Calculated properties

We ran GGA-PBEsol on O substituting for N (site 1 of 2) in beta-Si3N4 (P63/m) (3.12% O) and found that its lattice parameter a is 7.618 angstrom, its c-axis lattice parameter is 2.928 angstrom, its average distance from the dopant site to its 3 nearest neighbors is 1.804 angstrom and its relative change in volume per atom is 0.350 %.
We ran GGA-PBE on YLuO3 (R3c) and found that its bulk modulus B0 is 146 GPa.
We ran GGA-PBE on a neutral O vacancy in HfGeO4 (I41/a) (24-atom cell) and found that its largest displacement of a host atom is 0.348 angstrom.
When neutral V_Si in orthorhombic HfPdSi (Pnma) (24-atom supercell, elemental reference states) is calculated with GGA-PBEsol (remark: doubtful: it includes the strain energy of another functional's geometry), the formation energy is 3.74 eV.
We ran LDA on I_Te in trigonal PtMoSe3Te (P3m1) (1 in every 4 substituted) (remark: doubtful: it includes the strain energy of another functional's geometry) and found that its substitution energy is 0.07 eV.
When orthorhombic InSc2N3 (010) (Immm) (4.5-Å-thick slab) is calculated with LDA, the calculated minimum direct band gap is 1.569 eV.
We ran LDA on tetragonal iron trigallide (P42/mnm) (remark: doubtful: it includes the strain energy of another functional's geometry) and found that its formation energy is -0.24 eV/atom. In experiments on it, the formation enthalpy is -99.2 kJ/mol (powder, 298 K, direct synthesis calorimetry).
We ran revPBE on neutral V_Al (site 2 of 2) in trigonal InAl2BP4 (P3m1) (simulation box of 32 atoms) (remark: doubtful) and found that its net μ_spin per cell is 0.002 μ_B and its maximum site-projected spin moment is 0.000 μ_B.
We ran LDA on rhombohedral germanium(II) selenide (11-20) (3.9-Å-thick slab) and found that its calculated electronic band gap is 0.86 eV. Experiment gives bulk GeSe (Pnma) a band gap of 1.08 eV (powder, optical reflectance).
When orthorhombic Ba2ZnBi2 (Ibam) is calculated with HSE06+D3(BJ), the calculated electronic band gap is 0.51 eV.
We ran PBE+D3 on Si_Ga (next to 1 Ga and 3 S) in hexagonal ordered GaSe0.5S0.5 (P-6m2) (1 in every 16 substituted) (remark: doubtful) and found that its net μ_spin per cell is 0.086 μ_B and its maximum site-projected spin moment is 0.023 μ_B.
When a nanosheet of TaWTe3S is calculated with r²SCAN, the density of states within about 0.4 eV of the Fermi energy is 0.511 states/eV per atom and the E_mix (reference: TaWS4 and TaWTe4 sheets of the same type) is 30.45 meV per atom.
When monoclinic TaMoS2Se2 (Pm) is calculated with PBE+D3(BJ), the formation energy is -0.89 eV/atom.
We ran GGA-PBEsol on corundum divanadium trioxide (R-3c) and found that its net spin moment is 0.44 μB per atom.
When RbLiS (P4/nmm) is calculated with GGA-PBEsol, the mean atomic volume is 22.9 A^3/atom. Experimentally, RbLiS (P4/nmm) has a volume of 23.67 Å³/atom (diffraction).
We ran GGA-PBE on orthorhombic Na3Ag2Cl5 (010) (Immm) (5.5-Å-thick slab) (remark: doubtful: it includes the strain energy of another functional's geometry) and found that its specific surface energy is 0.10 J/m^2.
We ran GGA-PBEsol on I_Te (site 2 of 5) in rhombohedral In7Te10 (R32) (1 in every 20 substituted) and found that its lattice parameter a is 14.77 angstrom, its c-axis lattice parameter is 19.11 angstrom, its average distance from the dopant site to its 2 nearest neighbors is 2.877 angstrom and its relative change in volume per atom is 0.057 %.
When WMo3S8 (Pmm2) is calculated with LDA, the calculated electronic band gap is 0.80 eV.
We ran r²SCAN on orthorhombic Ag5PS4 (Cmc21) and found that its mean atomic volume is 20.4 A^3/atom.
We ran LDA on a nanosheet of 4H-stannic sulfide (P63mc) (1-layer-thick film) and found that its cleaving energy is 0.17 J/m^2.
We ran GGA-PBEsol on Li2Zn (R3m) and found that its density of states within about 0.2 eV of the Fermi energy is 0.386 states/eV per atom and its avg. Fermi velocity vF is 8.679 10⁵ m/s.
We ran GGA-PBEsol on monoclinic ordered Si0.5Sn0.25Ge0.25 (P21/m) and found that its mean atomic volume is 24.0 A^3/atom.
We ran WC on orthorhombic ordered Ta0.5Nb0.5P (Imm2) (-2% (001) epitaxial strain, {001} in tetragonal indexing) and found that its calculated occupied-unoccupied gap is 0.000 eV.
When WP2 (C2/m) is calculated with GGA-PBEsol, the lattice parameter a is 8.462 angstrom, the cell length b is 3.150 angstrom, the c-axis lattice parameter is 7.450 angstrom, the mass per unit volume is 9.420 g cm⁻³, the average nearest-neighbor distance is 2.379 angstrom and the conventional-cell β is 119.2 deg. Experiment gives it a = 8.49, b = 3.162, c = 7.456 Å (alpha, monoclinic OsGe2-type, single crystal, single-crystal X-ray diffraction, on the paper's own axes) and a density of 9.3 g/cm³ (α).